First-principles data

Crystal; Symmetry; Functional; Remark; Result; experiment
SnGe2Se3; C2/m; LDA; -; V/N 23 Å³/atom; -
ordered PbGe0.6Si0.4; Cm; PBE; -; "crystal density 6.769 g cm⁻³; mean nearest-neighbor separation 2.659 angstrom; a-axis lattice constant 14.84 angstrom; b-axis lattice constant 4.499 angstrom; c-axis length 11.00 angstrom; lattice angle β of the conventional cell 119.0 degrees"; -
YLiTi2O6; Pmn21; SevenNet-0 (machine-learned potential); without LO-TO splitting; highest Γ-point phonon frequency 751 cm⁻¹; -
Ta5C6; P63/mcm; LDA; doubtful: it includes the strain energy of another functional's geometry; E_f -0.2 eV per atom; -
clinopyroxene magnesium metagermanate; -; HSE06@PBE; -; theoretical E_g 4.5 eV; MgGeO3 (Pbca): optical gap = 5.68 eV (polycrystal, 295 K, diffuse reflectance)
InB7N8; Cmm2; rev-vdW-DF2; -; V/N 10 Å³/atom; -
ordered Sn0.125Si0.875C; P3m1; HSE06@PBE; -; theoretical lowest direct band-gap energy E_dir 3.249 eV; -
cupric selenide (CuSe); P4/nmm; r2SCAN+D3(BJ); -; "D(E) averaged from about 0.2 eV below to about 0.2 eV above E_F 0.685 states/eV per atom; average electron speed at the Fermi level 4.648 10⁵ m/s"; -
WTi3Se5Te3; P3m1; rVV10; -; V/N 24 Å³/atom; -
coesite (silicon(IV) oxide); C2/c; B3LYP; -; theoretical E_g 7.8 eV; SiO2 (quartz, P3121): band gap = 9.0 eV (approximate)
PbSi4CGe4; R3m; r2SCAN; -; V/N 21 Å³/atom; -
K5CuSe3; P-62m; PBEsol; -; V/N 35 Å³/atom; -